Measurements on Mg0.5Zn0.5O (alloy) find a band gap of 4.5 eV (film). r2SCAN+D3(BJ) gives MgZnO2 in P-6m2 (-1.5% biaxial strain in the (10-10) plane) a calculated VBM–CBM gap of 1.78 eV.
r2SCAN+D3(BJ) predicts that S3Te5W4 in Pm, No. 6 ([010] axis strained uniaxially by +1%) has an atomic volume of 24.0 Å³ per atom.
SevenNet-l3i5 (machine-learned potential) gives CdHgS3Zn in Imm2, No. 44 an atomic volume of 24.4 Å³ per atom.
DFT (PBEsol) predicts that elpasolite Cs2LiLaCl6 in Fm-3m (remark: doubtful) has a harmonic mean of the directional hole effective masses of 1.760 m_e.
MACE-MPA-0 (machine-learned potential) gives In4GaPSb4 in Cm an elastic Debye temperature θD of 199.3 K.
DFT (PBE) gives CMo2N3Ti2 in P3m1, No. 156 (remark: doubtful) a DOS near EF (about ±0.2 eV) of 0.543 states/eV per atom, a spin polarization near the Fermi level of -20.98 % and a largest local magnetic moment (spin contribution) of 0.339 μB.
r2SCAN meta-GGA predicts that Ga5InN6 in R3, No. 146 has a harmonic mean of the directional hole effective masses of 0.440 m_e.
PBE+D3(BJ) predicts that HfSnTe6Zr in P3m1, No. 156 has a crystal density of 7.202 g/cc, an avg. NN distance rNN of 2.904 Å, a lattice parameter along the a axis of 3.958 Å, a lattice parameter c of 19.61 Å and a Te-site bond length averaged over the 3 nearest neighbours of 2.904 Å.
DFT-LDA predicts that Cd2SSe in Cm, No. 8 has a harmonic mean of the directional hole effective masses of 0.256 m_e.
SevenNet-l3i5 (machine-learned potential) predicts that B4CoNdNi2 in Pm, No. 6 (remark: without LO-TO splitting) has an ω_max(Γ) of 660 cm⁻¹.
DFT (PBE) predicts that copper gallium sulfide (CuGaS2) in P3m1, No. 156 (ε_biax = -2% in the (0001) plane) has a DOS near EF (about ±0.2 eV) of 0.090 states/eV per atom.
MACE-MPA-0 (machine-learned potential) predicts that Al3O6Y in C2/m, No. 12 has a GH of 75.98 GPa, an aggregate Young's modulus Y (VRH) of 192.6 GPa, a Poisson's ratio νH in the Hill approximation of 0.267, a vL (polycrystal) of 7.946 km s⁻¹, a vt (polycrystal) of 4.479 km s⁻¹ and an elastic Debye temperature θD of 654.3 K.
DFT (PBEsol) predicts that TaW2CN2 in P3m1 has a ρλ product along [001] of 16.10 10⁻¹⁶ Ω m².
Measurements on ZnAl2S4 (Fd-3m) find a volume of 17.88 Å³/atom (diffraction). PBE+D3 gives zinc thioaluminate (ZnAl2S4) in I-4, No. 82 an atomic volume of 20.5 Å³ per atom.
DFT (PBEsol) gives TiO2 in P42/nmc (remark: doubtful: the cell is unstable against strain in DFT) a single-crystal elastic constant C11 of 299.4 GPa, a single-crystal elastic constant C12 of 331.1 GPa, a single-crystal elastic constant C13 of 67.61 GPa, a single-crystal elastic constant C33 of 193.9 GPa and a single-crystal elastic constant C44 of -152.1 GPa.
HSE06@PBE gives cubic strontium fluoride a calculated lowest direct band-gap energy E_dir of 9.206 eV.
SevenNet-0 (machine-learned potential) gives Ba3O9Sn2Zr in P4/mmm, No. 123 a lowest ω_opt(Γ) (< 0 if imaginary) of 69.66 cm⁻¹.
r2SCAN meta-GGA predicts that BiCa6N2Si in Fm-3m, No. 225 has a crystal density of 3.719 g/cc, an avg. NN distance rNN of 2.616 Å, a lattice parameter along the a axis of 9.665 Å and a Bi-site bond length averaged over the 12 nearest neighbours of 3.417 Å.
DFT (PBE) predicts that CMn6NNi2 in P4/mmm, No. 123 has a DOS near EF (about ±0.2 eV) of 0.633 states/eV per atom, a spin polarization near the Fermi level of -19.94 % and a largest local magnetic moment (spin contribution) of 2.686 μB.
DFT (PBE) predicts that RbPbI2Br in P4/mmm has an atomic volume of 48.9 Å³ per atom.
MACE-MPA-0 (machine-learned potential) gives BiFe3O8 in R-3m, No. 166 (remark: doubtful: it relaxed to a cell whose proportions differ from the given one's by over 8%; without LO-TO splitting) an ω_max(Γ) of 498 cm⁻¹.
DFT (PBE) gives a sheet of WTe2 (remark: doubtful: it includes the strain energy of another functional's geometry) an E_form of -0.10 eV/atom.
PBE0@PBE gives MgCdZnO3 in Imm2 (+3% uniaxial strain along [100], other dimensions held) a calculated VBM–CBM gap of 2.92 eV.
SevenNet-0 (machine-learned potential) predicts that IrNiRuSi6 in I4mm, No. 107 has a GH of 12.18 GPa, an aggregate Young's modulus Y (VRH) of 35.50 GPa, a single-crystal elastic constant C11 of 141.0 GPa, a single-crystal elastic constant C12 of 132.2 GPa, a single-crystal elastic constant C13 of 159.3 GPa and a single-crystal elastic constant C33 of 218.8 GPa.